Computed values

Formula  Symmetry  System  experiment  Method  Remark  Result
Sn2SiS4  P-1  no spin  -  r2SCAN+rVV10  -  E_form -0.60 eV/atom
SnLa2BaTe2  No. 15  -  -  r2SCAN  -  E_form -1.57 eV/atom
Th4NiN3  No. 63  -  -  r2SCAN  -  ρ 11.76 g/cm³; energy above the convex hull of competing phases 32 meV atom⁻¹; crystal binding energy relative to isolated atoms 6.71 eV/atom; total DOS at the Fermi energy 0.67 per eV per atom
CdAs2  No. 98  (211)-oriented surface  -  r2SCAN  may be polar  surface energy σ 0.63 J/m^2
ZnGeSb2  No. 51  -  -  r2SCAN+rVV10  -  bulk elastic modulus 54 GPa
Y2Ge  No. 63  -  -  r2SCAN  -  ρ 5.30 g/cm³; energy above the convex hull of competing phases 63 meV atom⁻¹; crystal binding energy relative to isolated atoms 4.80 eV/atom; total DOS at the Fermi energy 0.48 per eV per atom
Cu2Ba3O5  No. 71  -  -  r2SCAN  -  E_form -2.03 eV/atom
Ru2MnTi  No. 225  (111)-oriented surface  -  r2SCAN  -  surface energy σ 2.82 J/m^2
Sc3C4  No. 123  -  -  the learned potential PET-MAD, at its own relaxed structure and not DFT's  -  mean atomic volume of the MLFF-optimized structure 12.13 Å3/atom; MLIP formation energy (MLIP-relaxed structures) -0.578 eV/atom; machine-learned force field energy above the hull of competing phases at MLFF-optimised geometries -26 meV atom⁻¹
AuZn2SbO6  No. 9  -  -  r2SCAN+rVV10  -  average volume per atom 11.6 Å3/atom
Co2Te3  P-31c  -  -  r2SCAN+rVV10  -  bulk elastic modulus 72 GPa
Cd2Au2S3  P-6m2  -  -  r2SCAN  -  average volume per atom 25.2 Å3/atom
clinoenstatite-type MgGeO3  -  -  -  r2SCAN  -  optical dielectric constant calculated with r2SCAN 3.17
Zr2CuN3  No. 194  (0001)-oriented surface  -  r2SCAN  may be polar  surface energy σ 1.70 J/m^2
SnSF2  No. 2  -  -  r2SCAN+rVV10  -  ρ 4.06 g/cm³; energy above the convex hull of competing phases 106 meV atom⁻¹; crystal binding energy relative to isolated atoms 3.87 eV/atom
Pd8NiSr3  No. 160  -  -  PBEsol  -  shear modulus μ 39 GPa; modulus of elasticity 104 GPa
AgCsI2  No. 140  -  -  r2SCAN  -  ρ 5.07 g/cm³; energy above the convex hull of competing phases 23 meV atom⁻¹; crystal binding energy relative to isolated atoms 2.56 eV/atom
Mo3Zr3B2CN3  No. 38  -  -  r2SCAN  -  average volume per atom 11.2 Å3/atom
RhTiAs  No. 62  -  -  r2SCAN+rVV10  -  ρ 8.43 g/cm³; energy above the convex hull of competing phases 30 meV atom⁻¹; crystal binding energy relative to isolated atoms 5.58 eV/atom; total DOS at the Fermi energy 0.14 per eV per atom
LuMgTiH7  P3m1  -  -  r2SCAN+rVV10  -  ρ 5.29 g/cm³; energy above the convex hull of competing phases 72 meV atom⁻¹; crystal binding energy relative to isolated atoms 3.23 eV/atom; total DOS at the Fermi energy 0.13 per eV per atom
In2Tl4Se5  No. 213  (221)-oriented surface  -  r2SCAN+rVV10  perhaps lowered by a distortion  surface energy σ 0.22 J/m^2
Na3AgPd2Te4  Pmn21  -  -  HSE06  -  calculated band gap 1.10 eV
In2Te3  No. 44  -  In2Te3 (F-43m): volume 35.18 Å³/atom (diffraction)  r2SCAN+rVV10  -  average volume per atom 36.0 Å3/atom
YGe3N3  P21/c  -  -  r2SCAN  -  average volume per atom 16.3 Å3/atom
Bi2O3  No. 172  -  -  a fit to the RPA's screening (on r2SCAN's bands)  -  inverse screening length 1.09 Å⁻¹
PdTeO4  No. 10  -  -  r2SCAN+rVV10  -  ρ 6.34 g/cm³; energy above the convex hull of competing phases 96 meV atom⁻¹; crystal binding energy relative to isolated atoms 3.84 eV/atom
HT-clinoenstatite MgSiO3  -  -  MgSiO3 (Pbca): volume 10.42 Å³/atom (diffraction)  r2SCAN  -  average volume per atom 10.8 Å3/atom
ordered Ga0.5Al1.5Te3  No. 12  spin-restricted  -  r2SCAN+rVV10  -  average volume per atom 30.8 Å3/atom
FeCrGe  No. 189  -  -  r2SCAN  -  magnetization M 0.00 μB per atom
CoNiMgCuSe4  No. 156  -  -  r2SCAN+rVV10  -  average volume per atom 19.1 Å3/atom
Fe2Mg2Se5  No. 12  -  -  r2SCAN  -  ρ 4.77 g/cm³; energy above the convex hull of competing phases 82 meV atom⁻¹; crystal binding energy relative to isolated atoms 3.61 eV/atom
AlGa4Cu3V12N4  No. 146  -  -  PBEsol  -  E_form -0.73 eV/atom